Calculated properties

KLaSn2O6 (space group P4/mmm, tetragonal)
functional: DFT (PBE)
effective mass of electrons: 0.21 m_0

Li2In3Sn2Pb (space group Pmmm, orthorhombic)
functional: TPSS
density of states at the Fermi energy: 0.445 states/eV per atom

ordered W0.125Mo0.875N (space group P3m1, trigonal), biaxially strained by -0.5% in the (0001) plane
functional: MACE-MPA-0 (machine-learned potential)
remark: doubtful
strain-induced change in total energy: 1.087 meV/atom
direction-averaged in-plane stress σip (positive for tension): -3.884 GPa

LaBiAl2O6 (space group R32, rhombohedral), biaxially strained by +0.75% in the (0001) plane
functional: PET-OMAD-S (machine-learned potential)
strain-induced change in total energy: 1.633 meV/atom
direction-averaged in-plane stress σip (positive for tension): 3.185 GPa

CoPd (space group P3m1), +0.75% uniaxial strain along [1-100]
functional: EAM (force field)
strain-induced change in total energy: 0.387 meV/atom
σ_uniaxial (tensile > 0): 1.257 GPa

spinel ZnNi2O4
functional: DFT (PBE)
density of electronic states g(E) within roughly 0.4 eV on either side of the Fermi level: 0.519 states/eV per atom
maximum local spin moment: 0.786 Bohr magnetons

LiLaAu4Ge4 (space group P4mm)
functional: DFT (PBE)
remark: doubtful: it includes the strain energy of another functional's geometry
E_f: -0.36 eV atom⁻¹

Ba2SbVO6 (space group Amm2, orthorhombic), lattice parameters set to Pb2SbVO6 values
functional: HSE06 hybrid DFT
theoretical minimum vertical band gap: 3.044 eV

Ga6PNAs3Sb (space group Cm, monoclinic), biaxially strained by -0.5% in the (010) plane
functional: MACE-MPA-0 (machine-learned potential)
cell volume per atom: 21.7 Å^3/atom

TaReS4, two-dimensional crystal
functional: r²SCAN+rVV10
EA: 4.44 eV

Fe2PtPdNi8 (space group Pm, monoclinic), -1.5% axial strain in the [001] direction
functional: DFT (PBE)
unit-cell parameter a: 5.134 Å
b-axis lattice constant: 3.633 Å
c-axis length: 7.985 Å
density ρ: 10.30 g/cm3
mean nearest-neighbor separation: 2.457 Å
shortest bond length from Pt to its first coordination sphere: 2.518 Å

HFeO2 (space group Cmcm, orthorhombic)
functional: DFT (PBEsol)
remark: not the ground state; doubtful: the cell's symmetry or starting geometry may have kept it from a lower structure
cell volume per atom: 8.2 Å^3/atom
observed: volume = 9.26 Å³/atom (diffraction)

ordered W0.5Mo0.5PCl (space group P-6m2, hexagonal), pressure: 3 GPa
functional: PBE+D3(BJ)
relative volume change: -4.012 %

ordered Ba0.5Ca0.5TiO3 (space group P4mm, tetragonal), lattice parameters set to BaSrTi2O6 values
functional: DFT (PBEsol)
theoretical minimum vertical band gap: 2.262 eV

TiWTaC3 (space group P3m1)
functional: DFT-LDA
theoretical band gap Eg: 0.00 eV

barium iron niobate (Ba2FeNbO6) (space group P4/mmm, tetragonal), Amm2 symmetry before relaxation
functional: r2SCAN meta-GGA
net magnetization: 0.48 Bohr magnetons per atom